First-principles data

Compound  Space group  System  experiment  Functional  Remark  Result
B1 lithium chloride  -  (001) face, film 12.8 angstroms in thickness  -  LAK  doubtful: it includes the strain energy of another functional's geometry  surface energy 0.22 J/m²
lautite (CuAsS)  -  -  formation enthalpy = -64.3 kJ/mol (at 298 K, by electromotive force measurements)  PBE+D3  doubtful: it includes the strain energy of another functional's geometry  formation energy -0.22 eV per atom
Si4GeC3  P-43m, No. 215  neutral antisite silicon on the germanium sublattice (Si_Ge), 32-atom supercell, referenced to the pure elements  -  PBE  -  formation energy -0.47 eV
Fe3Mn  P4/mmm, No. 123  neutral hydrogen at an interstitial site (H_i), biaxially strained by +1% in the (001) plane, cell of 32 atoms  -  LDA  doubtful  density of states within about 0.4 eV of the Fermi level 1.508 states/eV per atom
Al2GaF9  Cmmm, No. 65  sulfur atom occupying a fluorine lattice site (S_F) (site 4 of 4), substitution level 1/18  -  r2SCAN  -  substitution energy 7.05 eV
Nb2S3Se  P-6m2  neutral S vacancy (site 1 of 3), 36-atom cell, from the pure elements  -  optB88-vdW  doubtful: it includes the strain energy of another functional's geometry  formation energy 2.69 eV
RuWTa2  P4/mmm, No. 123  (110) face, film 4.5 angstroms in thickness  -  PBEsol  -  work function 4.53 eV
B1 yttrium monoantimonide  -  neutral lithium at an interstitial site (Li_i), cell size N_atoms = 32  -  LAK  -  density of states within about 0.4 eV of the Fermi level 0.145 states/eV per atom
Pd2Pt4Si3  Amm2, No. 38  -  -  PBE  -  volume 14.7 Å³ per atom
Na3I2Br  P-6m2, No. 187  -  -  PET-OMat-S (machine-learned potential)  -  lowest optical phonon at the zone centre (negative if imaginary) 27.11 cm⁻¹
zircon-type ZrSiO4  -  (110) face, film 4.7 angstroms in thickness  -  HSE06@PBE  -  ionization potential 9.00 eV
1T-TiSe2  P-3m1  sheet, 3 layers  -  PBE+rVV10L  -  work function 5.38 eV